Simulation summary

Nb3Cu [P4/nmm]
functional: DFT (PBEsol)
frequency of the lowest Γ-point optical mode (negative values denote imaginary frequencies): 55.18 1/cm

cubic Ga2 O1 Y6 [Fm3̄m]
functional: DFT (PBEsol)
remark: without LO-TO splitting
highest phonon wavenumber at q = 0 (without LO–TO splitting): 396 1/cm

orthorhombic Mo1 N2 Ta1 [Pmma]
functional: LAK
remark: doubtful: it includes the strain energy of another functional's geometry
formation energy from the elements: -0.68 eV atom⁻¹

Ta11Cr [Cmmm], at 16 GPa
functional: DFT (PBEsol)
volume per atom: 16.1 Å³ per atom

rhombohedral zinc metasilicate [R32], -1.5% isotropic strain within the (0001) plane
functional: HSE06@PBE
calculated min. direct gap: 5.898 eV

cubic B1 Ir3 Sm1 [Pm3̄m], +1.5% isotropic strain within the (001) plane
functional: WC
electronic density of states near the Fermi level (within about 0.2 eV): 1.840 states/eV per atom
spin polarisation near the Fermi level: 71.03 %
maximum local spin moment: 5.233 μB

monoclinic C₁₆H₈Br₂N₂O₂ [P2₁/c]
functional: r2SCAN+rVV10
volume per atom: 10.9 Å³ per atom
observed: volume 11.51 Å³/atom (298 K, diffraction)

orthorhombic Ca2 Hg1 Pt2 [Immm]
functional: HSE06 hybrid DFT
volume per atom: 22.5 Å³ per atom

Hg3STe2 [Imm2]
functional: LAK
formation energy from the elements: -0.03 eV atom⁻¹

monoclinic Al2 F8 Hf1 [C2/m]
functional: DD-PBE0
calculated Eg: 5.77 eV

tetragonal Ge1 La1 O6 Ta1 [P4₂nm]
functional: DFT (PBEsol)
volume per atom: 12.6 Å³ per atom

monoclinic C₆H₂F₄O₂ [P2₁/c]
functional: r2SCAN+D3(BJ)
remark: doubtful
harmonic mean of the directional hole effective masses: 7.755 mₑ